With HSE06 fit to orders, Monte Carlo, we obtain for BaCuO2 (Cmcm, no. 63) (transition: Néel) a T_N from exchange constants fitted to HSE06 energies of spin configurations of 2 K.

Calculations on Ti7Tc3O20 (I41md, no. 109) (transition: Néel) with HSE06 fit to orders, Monte Carlo yield a T_N from exchange constants fitted to HSE06 energies of spin configurations of 51 K.

Calculations on LiMnF3 (R3c, no. 161) (transition: Néel) with HSE06 fit to orders, Monte Carlo yield a T_N from exchange constants fitted to HSE06 energies of spin configurations of 46 K.

Calculations on MnTcO3 (R3c) (transition: Néel) with HSE06 fit to orders, Monte Carlo yield a T_N from exchange constants fitted to HSE06 energies of spin configurations of 343 K.

With HSE06 fit to orders, Monte Carlo, we obtain for Cu2NiO3 (C2/m, no. 12) (remark: classical, and 643 K with the quantum factor) a T_N from exchange constants fitted to HSE06 energies of spin configurations of 239 K.

Calculations on SrRu2O6 (P-31m, no. 162) with HSE06 fit to orders, Monte Carlo (remark: classical, and 367 K with the quantum factor) yield a T_N from exchange constants fitted to HSE06 energies of spin configurations of 220 K. As measured, it has a Néel temperature of 565 K (by neutron diffraction and magnetisation, on a powder).

With HSE06 fit to orders, Monte Carlo, we obtain for SrLaFeMoO6 (P-42c, no. 112) (couplings: orders-hse06, transition: Néel, kelvin: 300) (remark: classical, and 481 K with the quantum factor) a T_N from exchange constants fitted to HSE06 energies of spin configurations of 278 K.

With HSE06 fit to orders, Monte Carlo, we obtain for Cs5Ni2Fe3O10 (I-42d, no. 122) (transition: Néel) a T_N from exchange constants fitted to HSE06 energies of spin configurations of 791 K.

Calculations on BaOs2O6 (P-31m, no. 162) with HSE06 fit to orders, Monte Carlo (remark: classical, and 647 K with the quantum factor) yield a T_N from exchange constants fitted to HSE06 energies of spin configurations of 387 K.

Calculations on SrFe4O7 (P63/m, no. 176) (couplings: orders-hse06, transition: Néel, kelvin: 300) with HSE06 fit to orders, Monte Carlo (remark: classical, and 1020 K with the quantum factor) yield a T_N from exchange constants fitted to HSE06 energies of spin configurations of 730 K.

Calculations on AlVBO4 (Pnma) (transition: Néel) with HSE06 fit to orders, Monte Carlo yield a T_N from exchange constants fitted to HSE06 energies of spin configurations of 51 K.

Calculations on SrLa2Fe2O7 (I4mm) with HSE06 fit to orders, Monte Carlo (remark: classical, and 663 K with the quantum factor) yield a T_N from exchange constants fitted to HSE06 energies of spin configurations of 474 K.